Simulation summary

BaCa2Au2 (Cmc21), La substituting for Ba, 1 in 6 by PET-OMAD-S (machine-learned potential) => energy of substitution 0.06 eV
As2Se3 (C2/m), Ti substituting for As (3-fold site), 1 in 12 by HSE06 (remark: doubtful) => theoretical largest gap near E<sub>F</sub> 1.068 eV; vs experimental value: undoped As2Se3 (amorphous): optical gap 1.76 eV (Tauc plot)
ordered ReSe0.5Te1.5 (P-1), neutral interstitial selenium (Se_i), cell size N_atoms = 36 by MGGAC => theoretical largest gap near E<sub>F</sub> 0.670 eV, theoretical electronic gap between occupied and empty levels 0.670 eV
orthorhombic BiCaCu (Pnma, No. 62), (010) surface, 6.9 Å thick film by r²SCAN => E<sub>vac</sub> − E<sub>VBM</sub> 3.96 eV
triclinic Ir<sub>2</sub>MnNi<sub>6</sub> (P-1, No. 2), (100) surface, 8.6 Å thick film by TASK (remark: not the ground state) => work function 4.41 eV
Hf<sub>2</sub>Se<sub>7</sub>TeTi<sub>2</sub>, neutral Ti vacancy (V<sub>Ti</sub>) (next to 5 Se and 1 Te) in a sheet, 36-atom simulation cell by PBEsol => average DOS within approximately ±0.4 eV of the Fermi level 0.252 states/eV per atom
monoclinic Al<sub>3</sub>As<sub>2</sub>Sb (Pm, No. 6), neutral Sb antisite on the As site (Sb<sub>As</sub>) (site 3 of 4), 48-atom simulation cell by HSE06 => theoretical largest gap near E<sub>F</sub> 1.530 eV, theoretical electronic gap between occupied and empty levels 1.530 eV
antifluorite lithium sulfide, neutral interstitial H (H<sub>i</sub>), sulfur-rich, 48 atoms/cell by rSCAN (remark: doubtful: it includes the strain energy of another functional's geometry) => E<sub>form</sub> 2.10 eV
tetragonal Cu<sub>8</sub>Ru (I4/mmm, No. 139) by MACE-MPA-0 (machine-learned potential) => V/N 12.3 Å³/atom
orthorhombic Al<sub>2</sub>MgPdPt<sub>2</sub>Zr<sub>3</sub> (Amm2, No. 38) by MACE-MPA-0 (machine-learned potential) => formation energy from the elements -0.88 eV per atom
orthorhombic AuLaS<sub>2</sub> (Pbcm, No. 57), P at the S position (P<sub>S</sub>) (5-fold site), 1 of 16 replaced by r2SCAN0 => theoretical electronic gap between occupied and empty levels 1.464 eV, net spin magnetization integrated over the cell 1 Bohr magnetons, highest spin moment of any atom 0.301 Bohr magnetons
delafossite copper gallium oxide (R-3m, No. 166), Zr at the Cu position (Zr<sub>Cu</sub>), Zr doping level: 25% by M06 (remark: doubtful: the moment doesn't fit the electron count, so bands are partly filled on this k-mesh) => theoretical largest gap near E<sub>F</sub> 1.285 eV, theoretical electronic gap between occupied and empty levels 0.000 eV, net spin magnetization integrated over the cell 1.148 Bohr magnetons, highest spin moment of any atom 0.417 Bohr magnetons; vs experimental value: undoped CuGaO2 (R-3m): band gap 2.55 eV (powder, optical absorption)
hexagonal SbSc<sub>2</sub>Te (P6<sub>3</sub>/mmc, No. 194), (11-20) surface, 8.2 Å thick film by PBEsol => theoretical energy gap 0.00 eV
triclinic CoLaN<sub>3</sub> (P-1, No. 2), (100) surface, 16.2 Å thick film by HISS+SOC (remark: doubtful: it includes the strain energy of another functional's geometry) => surface energy 0.61 J/m²
rhombohedral O<sub>9</sub>Te<sub>4</sub> (R-3, No. 148), Fe at the Te position (Fe<sub>Te</sub>) (6-fold site), 1 of 8 replaced by DD-PBE0 (remark: doubtful: the moment doesn't fit the electron count, so bands are partly filled on this k-mesh) => theoretical largest gap near E<sub>F</sub> 1.415 eV, theoretical electronic gap between occupied and empty levels 0.000 eV, net spin magnetization integrated over the cell 3 Bohr magnetons, highest spin moment of any atom 2.843 Bohr magnetons
tetragonal AlBiO<sub>6</sub>Sr<sub>2</sub> (I4/m, No. 87), (100) surface, 8.3 Å thick film by MACE-MPA-0 (machine-learned potential) => surface energy 0.75 J/m²
cubic CoMnRuSi (F-43m, No. 216) by MACE-MPA-0 (machine-learned potential) => V/N 12.2 Å³/atom
trigonal NiO<sub>6</sub>SrTe (P312, No. 149), neutral Sr self-interstitial (Sr<sub>i</sub>), 27-atom simulation cell by optB86b-vdW => net spin magnetization integrated over the cell 2 Bohr magnetons, highest spin moment of any atom 0.680 Bohr magnetons
CaCoGa4 (Pmma) by r²SCAN => cell length a 7.648 Å, b-axis lattice constant 3.918 Å, unit-cell edge length c 6.793 Å
Sn5BiSe6 (C2/m) by vdW-DF-C09 => average DOS within approximately ±0.4 eV of the Fermi level 0.293 states/eV per atom
tungsten dichloride dioxide (WO<sub>2</sub>Cl<sub>2</sub>), two-dimensional structure by r²SCAN => E<sub>vac</sub> − E<sub>CBM</sub> 5.79 eV
InGaSe2 (C2/m), sheet, 1 layer by HSE12 => E<sub>vac</sub> − E<sub>VBM</sub> 6.47 eV
rhombohedral AlP<sub>3</sub> (R-3m, No. 166) by r²SCAN => average DOS within approximately ±0.2 eV of the Fermi level 0.040 states/eV per atom
Rb2CuAuIBr5 (Fmm2) by HSE06 => V/N 34.8 Å³/atom
monoclinic InZnZr<sub>4</sub> (C2/m, No. 12) by HSE06 => average DOS within approximately ±0.2 eV of the Fermi level 0.631 states/eV per atom
trigonal Ag<sub>2</sub>AlY<sub>3</sub> (P-3m1, No. 164), (10-10) surface, 13.1 Å thick film by HSE06 (remark: doubtful: it includes the strain energy of another functional's geometry) => surface energy 1.16 J/m²
V3W3Mo2 (Immm) by r2SCAN+rVV10+SOC => average DOS within approximately ±0.2 eV of the Fermi level 0.530 states/eV per atom
triclinic Al<sub>2</sub>Au<sub>8</sub>Mg (P-1, No. 2), neutral Mg self-interstitial (Mg<sub>i</sub>), 33-atom simulation cell by r²SCAN => largest displacement of a host atom 2.699 Å
rhombohedral Al<sub>4</sub>CoRhRu<sub>2</sub> (R3m, No. 160) by LDA => average DOS within approximately ±0.2 eV of the Fermi level 0.498 states/eV per atom
Y4CS3 (I4/mmm), (100) surface, 13.4 Å film by PBEsol => average DOS within approximately ±0.2 eV of the Fermi level 0.350 states/eV per atom
cubic TeV<sub>3</sub> (Pm-3n, No. 223), Cr at the vanadium position (Cr<sub>V</sub>), 1 of 24 replaced by r²SCAN => cell length a 4.876 Å, ⟨d<sub>NN</sub>⟩ (dopant site, 14-fold coordination) 2.829 Å, relative change in volume per atom -0.406 %
monoclinic Al<sub>3</sub>Ga<sub>2</sub>In<sub>3</sub>P<sub>8</sub> (Pm, No. 6), neutral P antisite on the Ga site (P<sub>Ga</sub>) (site 1 of 2), 32-atom simulation cell by r²SCAN => average nearest-neighbor outward relaxation at the defect site 0.011 Å, largest displacement of a host atom 0.246 Å